First-principles data

According to PET-OMat-S (machine-learned potential), CoSn [Pm-3m] has a bulk modulus K of 115 GPa. At the PET-MAD-S 1.6 (machine-learned potential) level, Ga3SbAs2 [P3m1] shows a bulk modulus K of 58 GPa. According to PET-MAD-S 1.6 (machine-learned potential), Pb3SSe2 [P-3m1] has a bulk modulus K of 50 GPa. According to DFT (PBEsol), B2 HfRu [Pm-3m, cubic] has a bulk modulus K of 214 GPa. At the PET-MAD-S 1.6 (machine-learned potential) level, KClF2 [R-3m, rhombohedral] shows a bulk modulus K of 28 GPa. According to DFT (PBEsol), SnGeSi2O8 [Pmmm, orthorhombic] has a bulk modulus K of 244 GPa. Measurements on unstrained FeSi (B20, P213) find a bulk modulus of 184.7 GPa (powder, 300 K, X-ray diffraction in diamond anvil cell). According to DFT (PBE), FeSi [P213] (on the lattice of RuSi) has a bulk modulus K of 63 GPa. According to DFT (PBEsol), ZrHfCN [P4/mmm, tetragonal] has a bulk modulus K of 264 GPa. At the PET-OMat-S+D3(BJ) (machine-learned potential) level, BaSr2PAs [P4mm] shows a bulk modulus K of 23 GPa. Measurements on AlRu (Pm-3m) find a bulk modulus of 208 GPa (polycrystal, experimental column of Table 8). According to DFT (PBE), AlRu [P213, cubic] has a bulk modulus K of 189 GPa. According to PET-OMAD-S (machine-learned potential), TiZrHfN3 [P-3m1, trigonal] (P-3m1 order with 33% unlike pairs) has a bulk modulus K of 249 GPa. When MgNaF3 (Cmcm) is measured, the bulk modulus is 54 GPa (powder, high-pressure XRD equation of state extrapolated to zero pressure). At the DFT (r2SCAN) level, post-perovskite MgNaF3 (started as Cmc21) shows a bulk modulus K of 72 GPa.